Simulation summary

When Rb7Th2PSe10 (space group Cm) is calculated with r2SCAN+rVV10, the bulk modulus B is 22 GPa.

We ran r2SCAN+rVV10 on Cs2Pd3SnSe6 (space group R-3m) and found that its bulk modulus B is 29 GPa.

As measured, MgB2 (P6/mmm) has a bulk modulus of 151 GPa (X-ray powder diffraction in diamond anvil cell). When MgB2 (space group I4_1/amd) is calculated with r2SCAN meta-GGA, the bulk modulus B is 160 GPa.

When Lu3O4F (space group C2/c) is calculated with r2SCAN meta-GGA, the bulk modulus B is 114 GPa.

We ran r2SCAN meta-GGA on NH4AlGeO4 (space group Cc) and found that its bulk modulus B is 63 GPa.

We ran r2SCAN meta-GGA on MgAl2GeAs4 (space group I-4) and found that its bulk modulus B is 67 GPa.

When PbBi2 (space group P-3m1) is calculated with r2SCAN+rVV10, the bulk modulus B is 47 GPa.

We ran r2SCAN meta-GGA on L12 FeNi3 (space group Pm-3m) and found that its bulk modulus B is 210 GPa.